DFT results

According to r2SCAN+U, orthorhombic VHgO3 (space group #62) has a maximum on-site magnetic moment of 0.80 μB, a μ_0M_s of 0.00 T and an E(lowest non-FM order) − E(FM) of -8 meV per magnetic atom. According to r2SCAN, rhombohedral FeAgCaF6 (space group #148) has a V/N of 15.5 Å^3/atom. At the r2SCAN+rVV10 level, cubic SnAgCs2Br6 (space group #225) shows a magnetic moment per atom of 0.00 μB per atom. According to HSE06, rhombohedral K4RbCsP2 (space group #166) has a calculated E_gap of 1.92 eV. According to r2SCAN+D4, triclinic Hg4O2BrF (space group #2) has a magnetic moment per atom of 0.00 μB per atom. According to r2SCAN, trigonal Be2AuN (space group #164) has a V/N of 10.5 Å^3/atom. At the PBE level, hexagonal Bi3IrU5 (space group #193) shows a formation energy from the elements of -0.02 eV/atom. At the HSE06 level, rhombohedral Sr2CmTaO6 (space group #146) shows a calculated E_gap of 4.73 eV. According to DD-r2SCANH with spin-orbit coupling, monoclinic potassium tetrafluoropalladate(II) (space group #12) has a calculated E_gap of 7.68 eV. According to r2SCAN+U, CdFeF4 (space group P2/c) has a ρ_calc of 5.40 g/cm^3. According to r2SCAN, Cu(OH)F (space group P21/c) has a max. AM spin splitting of 0.18 eV, an average altermagnetic (AM) splitting of opposite-spin bands of 0.044 eV and an energy by which the lowest altermagnetic ordering is favored over its best non-AM competitor of 1.6 meV per magnetic atom. According to r2SCAN, hexagonal Al6Ga3Co2Ba (space group #191) has a formation energy from the elements of -0.38 eV/atom. At the r2SCAN+rVV10 level, tetragonal AcLuCl6 (space group #84) shows a formation energy from the elements of -2.73 eV/atom. At the a test of r2SCAN's magnetic order (no splitting calculated) level, monoclinic IrCs4O4 (space group #12) shows an average altermagnetic spin splitting (HSE06) of 0.000 eV. At the HSE06 level, monoclinic YSeS (space group #14) shows a calculated E_gap of 1.57 eV. At the r2SCAN+U level, cubic cesium manganese tribromide (space group #221) shows a magnetic moment per atom of 0.00 μB per atom. When LiBO2 (P21/c) is measured, the volume is 9.26 Å³/atom (diffraction). According to BEEF-vdW, γ-lithium metaborate has a V/N of 7.3 Å^3/atom. According to r2SCAN+rVV10, tetragonal Bi2InNaK2 (space group #115) has a V/N of 34.5 Å^3/atom. At the r2SCAN level, hexagonal Al3CuPt2Y3 (space group #189) (spin-restricted) shows a compression modulus of 108 GPa. At the PBE level, LiCrAs (space group P4/nmm) shows a formation energy from the elements of -0.42 eV/atom. At the r2SCAN+U level, monoclinic SnCoLi2O4 (space group #10) shows a calculated direct band gap of 2.49 eV. According to r2SCAN, CuScP2Se6 (space group P-31c) has a magnetic moment per atom of 0.00 μB per atom. At the HSE06 level, HoBi2O4Br (space group P4/mmm) (remark: 4f levels left out) shows a calculated direct band gap of 2.81 eV. At the HSE06 level, orthorhombic CuLaBaS3 (space group #63) shows a calculated E_gap of 2.25 eV.